DFT results

With r2SCAN, we obtain for Mn3AsH in P4/mmm, #123 a shear modulus of elasticity of 56 GPa and an E of 139 GPa.

With PBEsol, we obtain for FeSi-type RhSn a V/N of 16.9 Å³/atom. Experiment gives RhSn (P213) a volume of 16.92 Å³/atom (diffraction).

With PBEsol, with HSE06's band energies, we obtain for Be2Si2AsP3 in C2, #5 an acoustic phonon contribution to electron resistivity (to the nearest 5%) of 25 %, an electron momentum relaxation time of 180 fs, an electron mobility along the highest-mobility axis (full matrix elements) of 1200 cm2/V·s, a magnitude of the Seebeck coefficient at an electron concentration of 10¹⁸ cm⁻³ in that model of 320 uV/K, a HSE06 electron DOS effective mass of 0.38 m_0 and a product of the electron mobility and the 3/2 power of the relative DOS effective mass of 200 cm2/V·s.

With r2SCAN, we obtain for the Fe6CoGe(112) surface in P4/mmm, #123 a work function Φ of 4.73 eV.

Calculations on CaCoB in P4/nmm with r²SCAN+rVV10 yield a net spin moment of 0.00 μ_B/atom.

With HSE06, we obtain for Sn2OF5 in C2/m, #12 a computed minimum direct band gap of 3.89 eV.

Calculations on La4Sb3 in I-43d, #220 with r²SCAN+rVV10 yield an incompressibility of 60 GPa.

With HSE06, without spin-orbit coupling, we obtain for DyCu3S3 in R-3, #148 (remark: 4f levels left out) a computed bandgap of the photodiode absorber of 2.19 eV.

Calculations on BaZnOSe in Cmcm, #63 with DD-RSH-CAM with spin-orbit coupling yield a computed E_gap of 3.60 eV.

With linear response in PBEsol, with spin-orbit coupling, we obtain for Zr6ZnBi2 in P-62m, #189 an e-ph coupling parameter in the presence of spin-orbit interaction of 0.21.

Calculations on the PbCu2O2(111) surface in C2/c, #15 with r2SCAN yield a surface energy σ of 0.48 J m-2.

Calculations on NiRu3Ga4 in Im-3m, #229 with r²SCAN+rVV10 yield a shear modulus of elasticity of 107 GPa and an E of 277 GPa.

Calculations on ordered Mg0.5Hg0.5Te in R3m, #160 with phonons at Γ and the response to a field (r²SCAN) yield a low-frequency dielectric constant used as input to AMSET of 13.6 and an effective polar optical phonon energy of 15 meV.

With r2SCAN, we obtain for Tm3PbC in Pm-3m, #221 a lowest principal value of ρ_e-ph at 300 K from the r2SCAN functional of 30.25 micro-ohm cm.

With r²SCAN+rVV10, we obtain for BiSb3S6 in P2_1/m, #11 an incompressibility of 32 GPa.

Calculations on chalcopyrite CdSnP2 in I-42d, #122 with r²SCAN+rVV10 yield an aa component of the lattice thermal conductivity tensor at 300 K (BTE with r2SCAN force constants) of 16.82 W/m·K, a lattice contribution to the thermal conductivity along b at 300 K (Boltzmann transport, r2SCAN meta-GGA) of 16.82 W/m·K, a lattice contribution to the c-axis thermal conductivity at 300 K from Boltzmann transport theory at the r2SCAN level of 16.98 W/m·K, a cutoff MFP giving half of the total lattice thermal conductivity at 300 K by the BTE with the r2SCAN meta-GGA of 329.3 nm, an isotope-pure κ_ph at T = 300 K, averaged over directions (BTE, r2SCAN) of 17.64 W/m·K and a 4-phonon to total scattering rate ratio for heat-carrying modes (phonon BTE, r2SCAN, 300 K) of 18.1 %. When CdSnP2 (I-42d) is measured, the thermal conductivity is 14 W/(m K) (chalcopyrite, 300 K).

Calculations on CaAuSn in Imm2, #44 with Eliashberg theory (on r²SCAN's linear response, with PBEsol's spin-orbit correction) yield a Sommerfeld coefficient γ (r2SCAN, SOC-corrected where applicable) of 3.53 mJ/(mol K²), an anisotropic Migdal–Eliashberg critical temperature T_c (r²SCAN, SOC-corrected where applicable) of 0.7 K, a λ of 0.414, a r2SCAN-based isotropic Migdal–Eliashberg critical temperature corrected for spin-orbit interaction where applicable of 0.2 K, an intrinsic London penetration depth from r²SCAN, with any correction for spin-orbit coupling of 69 nm and a ξ_clean (r²SCAN, incl. spin-orbit coupling correction, if any) of 2397 nm.

Calculations on CuSn2As3 in Cc, #9 with r2SCAN yield an enthalpy of formation of -0.10 eV per atom.

Calculations on SnSbSe in C2/m with HSE06 with spin-orbit coupling yield an E_inv (HSE06, negative for inverted bands) of 1.34 eV, a HSE06 band gap including spin–orbit coupling of 0.39 eV and a topological bandgap E_g,topo (HSE06) of 0.00 eV.

Calculations on wurtzite InP in P63mc with a fit to the RPA's screening (on r²SCAN's bands) yield a reciprocal screening length of 1.19 Å⁻¹.

With DD-r²SCANH with spin-orbit coupling, we obtain for ordered Mg0.25Cd0.75Se in P-43m, #215 a computed E_gap of 2.41 eV.

With r2SCAN, we obtain for Ca4IrO6 in R-3c, #167 an enthalpy of formation of -2.60 eV per atom.

Calculations on CoNi2 in Immm, #71 with r2SCAN yield a maximum magnetic moment on an individual atom of 2.03 μB, a spontaneous magnetization of 1.20 T, a spin polarization ratio at the Fermi energy (absolute value) of 64 % and a magnetic energy difference ΔE = E_other − E_FM (lowest-energy other order) of 91 meV per magnetic atom.

With a learned potential, at 300 K with vibrations, on a structure that the potential relaxed and DFT didn't, we obtain for LaAl2Si2 in P-3m1, #164 a finite-temperature volume V at 300 K (MLIP, vibrations included) of 21.65 Å³/atom.

With r2SCAN, we obtain for InAlSeS2 in Cc, #9 a V/N of 26.0 Å³/atom.

With r2SCAN, we obtain for RuIr2 in P-3m1, #164 a calculated density of 19.23 g/cm³, an energy relative to competing phases of 23 meV atom⁻¹, an E_coh of 6.87 eV per atom and an electronic DOS g(E_F) of 0.89 per eV per atom.

Calculations on RuZn in P4/nmm, #129 with r²SCAN, from the Fermi surface yield a mean free-carrier plasma frequency ω_pl of 3.39 eV.

Calculations on CaTi4O9 in P4/n, #85 with r2SCAN yield an ion-clamped dielectric constant (r²SCAN) of 4.12.

With r2SCAN, we obtain for Hf5N2 in R-3m, #166 a shear modulus of elasticity of 92 GPa and an E of 234 GPa.

Calculations on the (001) surface of V3Te2 in I4/mmm with r²SCAN+rVV10 yield a surface energy σ of 0.23 J m-2.

Calculations on GdAg4Cd in F-43m, #216 with r2SCAN yield an enthalpy of formation of -0.20 eV per atom.

Calculations on ilmenite-type MgTiO3 with r2SCAN yield a net spin moment of 0.00 μ_B/atom.